Simulation summary

Al3Pt2Th in #191 was studied in r²SCAN, where its theoretical bandgap equals 0.00 eV. CaNaO9Sb3 in #2 was studied in r²SCAN, where its calculated density equals 4.91 g/cm^3, its E_hull (compound itself excluded from the hull) equals 53 meV atom⁻¹ and its cohesive energy (E_coh) equals 4.51 eV per atom. LaYNi3 in Aem2 was studied in r²SCAN, where its net magnetization equals 0.00 Bohr magnetons per atom. Within r²SCAN+rVV10, the (011) BBiO3Ra3 surface in #31 is found to have a γ_surf of 0.50 J m⁻². Sr7Ni5Ga2O20 in C2 was studied in r²SCAN, where its mean atomic volume equals 12.1 Å³ per atom. ClLuSe in #59 was studied in r²SCAN+rVV10, where its mean atomic volume equals 27.0 Å³ per atom. Within our DFT code (LDA), the 3C-SiC(111) Si face with a mixed CN/Sb (2:1) termination at a strain of −0.5% is found to have a grafting reaction energy of 0.375 eV per site, an ionisation potential of 9.29 eV and an electron affinity of 8.01 eV. Within r²SCAN+U, cupric dichromate in #15 is found to have a calculated density of 2.98 g/cm^3 and an E_hull (compound itself excluded from the hull) of 15 meV atom⁻¹. Hf2MoSn3Ti2 in #12 was studied in r²SCAN, where its mean atomic volume equals 19.6 Å³ per atom. Within HSE, lithium cesium tungstate in #159 is found to have a theoretical bandgap of 6.40 eV. Within r²SCAN, the (001) Al2BaGe2 surface in #139 (another termination) is found to have a γ_surf of 1.05 J m⁻². Zn4SiTe6 in P-42m was studied in r²SCAN+rVV10, where its mean atomic volume equals 28.9 Å³ per atom. the (001) CaLaSi2 surface in #59 was studied in r²SCAN, where its work function φ equals 1.93 eV. InMgNi4Tm2 in #25 was studied in GGA-PBEsol, where its mean atomic volume equals 16.8 Å³ per atom. Within r²SCAN, PPt3Tl2 in #191 is found to have a calculated density of 13.67 g/cm^3, an E_hull (compound itself excluded from the hull) of 90 meV atom⁻¹, a cohesive energy (E_coh) of 4.35 eV per atom and a total density of states (TDOS) at EF of 0.19 per eV per atom. a sample of ZnTe with 10^20.65 Li and 10^20.6 Al dopant atoms per cubic centimeter that was grown at 1000 °C (anion share 1, hydrogen pressure 10^−1 bar) before annealing at 500 °C was studied in VASP (PBEsol with hybrid band edges), where its log10 of the free hole concentration p in cm⁻³ equals 18.29, its decimal logarithm of the solubility in atoms per cubic centimetre equals 21.17 and its dopant supersaturation equals -0.156 eV. the (110) NO2TiY surface in #9 was studied in r²SCAN, where its γ_surf equals 1.66 J m⁻². Within r²SCAN, Heusler Co2FeGe is found to have a mean atomic volume of 11.6 Å³ per atom. Within r²SCAN, lanarkite (dilead oxide sulfate) is found to have a mean atomic volume of 15.7 Å³ per atom. In experiments on it, the volume is 15.39 Å³/atom (diffraction). Within r²SCAN, Ga4Mn in #229 is found to have a net magnetization of 0.00 Bohr magnetons per atom. CaNZn in #129 was studied in r²SCAN+rVV10, where its heat of formation equals -0.63 eV per atom. Within r²SCAN, the (01-11) Ce2NOP surface in #156 (remark: may be polar) is found to have a γ_surf of 0.79 J m⁻². CaTe3O8 in C2/c was studied in r²SCAN, where its heat of formation equals -1.54 eV per atom. Within r²SCAN+rVV10, As2CeLi2 in #164 is found to have a mean atomic volume of 21.3 Å³ per atom. Within HSE, Al2BeS4 in #227 is found to have a theoretical minimum vertical gap between the valence and conduction bands of 3.21 eV. Within r²SCAN+rVV10, hexagonal yttrium monoaluminate in #194 is found to have a heat of formation of -3.58 eV per atom. In experiments on YAlO3 (perovskite, Pnma), the formation enthalpy is -1813.4 kJ/mol (298 K). Li2O2Zn in #137 was studied in r²SCAN, where its theoretical bandgap equals 3.12 eV. Within r²SCAN, CaCuAs in P63/mmc is found to have a heat of formation of -0.95 eV per atom. Ba3CsN3Te3 in #10 was studied in r²SCAN, where its calculated density equals 4.40 g/cm^3, its E_hull (compound itself excluded from the hull) equals 20 meV atom⁻¹ and its cohesive energy (E_coh) equals 4.13 eV per atom. Cd2SnO4 in Pbam was studied in r²SCAN, where its heat of formation equals -1.55 eV per atom. Si: the Si(001) surface with 1 N and 1 H added, and 3 Si removed, structure da9979 was studied in our DFT code (PBEsol), where its energy change from the start equals -0.55 eV. Within r²SCAN+rVV10, LaRhSb in Pnma is found to have a net magnetization of 0.00 Bohr magnetons per atom.